Computed values

r2SCAN+rVV10 predicts that rhombohedral NiMn4O8 [R-3m] has a computed minimum direct band gap of 0.69 eV.

r2SCAN+rVV10 predicts that Mn(NH3)2I2 [Pbam] has an enthalpy of formation of -0.58 eV per atom. In experiments on Mn(NH3)2I2 (phase not stated), the formation enthalpy is -124.7 kcal/mol (single crystal, 298 K).

PBEsol's bands and phonons, by Fröhlich's formula predicts that trigonal SrMg2As2 [P-3m1] has a Fröhlich parameter max(αe, αh) of 0.7.

r2SCAN+rVV10 predicts that monoclinic vanadium(IV) oxyfluoride (VOF2) [Cc] has a magnetic moment per atom of 0.00 μB/atom.

r2SCAN+D4 predicts that monoclinic NbTeSe [C2/m] has an atomic volume of 24.6 Å³ per atom.

PBE predicts that Nd2ScSi2 [P4/mbm] (remark: 4f moments left out) has a magnetic moment per atom of 0.00 μB/atom.

HSE06 gives orthorhombic dilithium selenide (Li2Se) [Pnma] an atomic volume of 16.6 Å³ per atom. Experiment gives Li2Se (Fm-3m) a volume of 18.05 Å³/atom (diffraction).

r²SCAN gives MgCdBe2Te4 [I-4] a computed electronic band gap of 2.51 eV.

r²SCAN predicts that CaCu5-type LaNi5 [P6/mmm] has a volumetric mass density of 8.56 g/cm3, a decomposition energy (negative if stable) of -42 meV/atom, a cohesive energy of 4.77 eV per atom and a Fermi-level density of states of 0.70 per eV per atom. Measurements on it find a density of 8.3 g/cm³.

PBE gives orthorhombic Sr3Al2Sn2 [Immm] an atomic volume of 32.1 Å³ per atom. In the lab, Sr3Al2Sn2 (Immm) shows a volume of 31.21 Å³/atom (diffraction).

r²SCAN predicts that cubic Ba2CuReO6 [Fm-3m] has a volumetric mass density of 7.56 g/cm3, a decomposition energy (negative if stable) of -4 meV/atom and a cohesive energy of 5.50 eV per atom.

r²SCAN gives tetragonal Tl2HgSnSe4 [I-42m] (temperature: 300, carriers: holes, doping: 19) an AMSET-calculated p-type mobility at 300 K along the axis with the second-highest mobility of 27 cm²/Vs, a fraction of hole scattering due to polar phonons in the pure crystal at 300 K of 96 %, a Fröhlich scattering rate for holes in the pristine material at 300 K of 156.5 per ps, a μp from AMSET at 300 K and 10¹⁹ holes/cm³ of 51 cm²/Vs, a p-type conductivity at p = 10¹⁹ cm⁻³ and 300 K (AMSET) of 82 S/cm and a DP constant for holes of 4.3 eV.

r2SCAN+rVV10 gives KLi3S2 [P-3m1] an atomic volume of 17.9 Å³ per atom.

r²SCAN predicts that orthorhombic potassium metaplumbate (K2PbO3) [Pnma] has an atomic volume of 18.4 Å³ per atom. When K2PbO3 (P63/mcm) is measured, the volume is 15.87 Å³/atom (diffraction).

r2SCAN+U gives tetragonal GaCrSbO6 [P42nm] (remark: the magnetic order is undecided) a magnetic moment per atom of 0.00 μB/atom.

r2SCAN+rVV10 gives monoclinic Ba(OH)2·H2O [Pm] an enthalpy of formation of -1.63 eV per atom. Experiment gives Ba(OH)2(H2O) (phase not stated) a formation enthalpy of -299 kcal/mol (298 K).